First-principles data

## orthorhombic Hg2PbSe2Te [Immm]
PBE results
remark: doubtful: it includes the strain energy of another functional's geometry
formation energy: -0.15 eV/atom

## trigonal MoN2W [P3m1], +3.6% [11-20]/[1-100] shear strain
PBE results
density of states within about 0.2 eV of the Fermi level: 0.357 states/eV per atom
energy relative to the unstrained cell: 8.834 meV/atom
shear stress: 7.593 GPa

## orthorhombic GeSiSn2 [Pmm2], uniaxial strain ε = -2.25% along [100]
revTPSS results
energy relative to the unstrained cell: 5.743 meV/atom
uniaxial stress, positive in tension: -1.853 GPa

## tetragonal La2NiSb4Zn [P-4m2], -2.4% (110) biaxial strain, out-of-plane dimension fixed
SevenNet-0 (machine-learned potential) results
energy relative to the unstrained cell: 12.87 meV/atom
mean in-plane stress, positive in tension: -3.624 GPa

## Y2ScInN4 [P2/m], -1.5% biaxial strain in the (010) plane, other dimensions held
PBEsol results
remark: without LO-TO splitting
highest zone-center phonon: 594 cm-1

## monoclinic Nb3P4Ta [C2], under biaxial strain of -1.5% in the (001) plane
PBEsol results
volume: 15.2 Å³/atom

## orthorhombic Ba2O6TiZr [Pmm2], +1% (010) biaxial strain, out-of-plane dimension fixed
MACE-MPA-0 (machine-learned potential) results
energy relative to the unstrained cell: 2.592 meV/atom
mean in-plane stress, positive in tension: 2.781 GPa

## Er3Ni4Sn4 [I-43m]
PBE results
formation energy: -0.42 eV/atom

## monoclinic N6Nb2Ta3V [Pm], under biaxial strain of -1% in the (100) plane
PBE results
volume: 10.5 Å³/atom

## orthorhombic BiP3Se2Te4 [Imm2]
MACE-MPA-0 (machine-learned potential) results
lowest optical phonon at the zone centre (negative if imaginary): -120.8 cm⁻¹

## rhombohedral lithium hexachloroniobate [R-3], uniaxial strain ε = -2.4% along [0001]
vdW-DF results
calculated band gap: 1.96 eV

## orthorhombic Al12MoTa2W [Pmmm], +1.5% [001]/[010] shear strain
LDA results
remark: doubtful
density of states within about 0.4 eV of the Fermi level: 0.375 states/eV per atom

## C54-titanium disilicide, 6 GPa
PBEsol results
density of states within about 0.2 eV of the Fermi level: 0.353 states/eV per atom
Drude plasma energy (mean over directions): 5.244 eV
resistivity times mean free path, ρλ (mean over directions): 11.95 10⁻¹⁶ Ω m²
observed: TiSi2 (Fddd) at ambient pressure: plasma energy = 4.2 eV (Drude fit to optical constants)

## trigonal In3Mn3O14V2 [P31m]
PBE+U results
formation energy: -1.82 eV/atom

## tetragonal FeMnNi6 [P4/mmm], +1% (001) biaxial strain, out-of-plane dimension fixed
SCAN results
density of states within about 0.2 eV of the Fermi level: 0.435 states/eV per atom
spin polarisation near the Fermi level: -32.90 %
largest spin moment on one atom: 3.651 μB

## ZnSiN2 [R3m]
PBEsol+D3(BJ) results
hole mass (harmonic mean over directions): 0.598 m_e

## orthorhombic CoNiPt [Imm2], under biaxial strain of +2% in the (001) plane
PBE results
volume: 13.0 Å³/atom

## RbLiTa2O6 [Amm2], -2% biaxial strain in the (001) plane
PBE results
calculated smallest direct gap: 3.136 eV

## tetragonal MgO2Sn [P4mm]
LDA results
calculated smallest direct gap: 1.887 eV

## monoclinic CHf2N3Nb2 [Pm]
r2SCAN results
lattice constant a: 5.509 Å
lattice constant b: 3.168 Å
lattice constant c: 5.555 Å
density: 10.88 g/cm³
mean distance to the nearest neighbour: 2.200 Å
β of the conventional cell: 110.1 °

## trigonal N2RuZr [P-3m1]
LDA (VWN) results
density of states within about 0.2 eV of the Fermi level: 0.730 states/eV per atom

## titanium(IV) sulfide, nanosheet, lattice fixed to that of TiSe2
WC results
electron affinity: 5.66 eV

## trigonal Al3La2O9Y [P-3m1], uniaxial strain ε = -0.8% along [11-20]
r2SCAN+D3(BJ)-ATM results
energy relative to the unstrained cell: 0.806 meV/atom
uniaxial stress, positive in tension: -3.088 GPa

## NaO6ScSi2 pyroxene
HSEsol results
calculated smallest direct gap: 7.014 eV